First-principles data

When P_Se in trigonal selenium (P3_221, trigonal) (3.7% P) is calculated with r2SCAN+D3(BJ) (remark: doubtful), the lattice constant a is 4.278 Å.

We ran r2SCAN meta-GGA on Hg_Au in AuCdLi2 (Fm-3m, cubic) (12.5% Hg) and found that its lattice constant a is 6.346 Å and its change in volume per atom is 1.067 %.

We ran rev-vdW-DF2 on Ni2PS6Sb (P31m, trigonal) and found that its lattice constant a is 5.935 Å and its lattice constant c is 6.230 Å.

When an atomically thin sheet of Ga4SSeTe2 is calculated with DFT (PBEsol), the lattice constant a is 3.873 Å, the lattice constant b is 6.667 Å, the mean distance to the nearest neighbour is 2.468 Å, the height between the outermost atoms is 5.112 Å and the mean distance from Ga to its 4 nearest neighbours is 2.514 Å.

We ran DFT (PBE) on ZrTiO4 (zirconium titanate) (P2_1, monoclinic) and found that its lattice constant a is 5.030 Å, its lattice constant b is 5.091 Å, its lattice constant c is 5.215 Å, its density is 5.120 g/cm³, its mean distance to the nearest neighbour is 1.994 Å and its β of the conventional cell is 99.40 °. In the lab, ZrTiO4 (orthorhombic, Pbcn) shows a density of 5.15 g/cm³ (theoretical density from unit cell).

We ran DFT (PBEsol) on Ti substituting for Ta in CaTaFe4 (F-43m) (1 in 4) (remark: doubtful) and found that its lattice constant a is 6.882 Å, its mean distance from the doped site to its 16 nearest neighbours is 2.891 Å and its change in volume per atom is -0.197 %.

When Te_As (12-fold site) in As3K5Sr2 (Fmmm, orthorhombic) (1 in 9) is calculated with DFT (PBE), the lattice constant a is 7.746 Å, the lattice constant b is 7.748 Å, the lattice constant c is 25.10 Å, the mean distance from the doped site to its 12 nearest neighbours is 3.827 Å and the change in volume per atom is 2.080 %.

We ran rev-vdW-DF2 on orthorhombic germanium monosulfide (Pnma, orthorhombic) and found that its lattice constant a is 10.60 Å, its lattice constant b is 3.688 Å, its lattice constant c is 4.279 Å, its density is 4.157 g/cm³, its mean distance to the nearest neighbour is 2.458 Å and its mean spacing of the layers is 5.301 Å. When it is measured, a = 10.47, b = 3.641, c = 4.297 Å (diffraction, on the paper's own axes) and the density is 4.24 g/cm³ (single crystal, 298 K).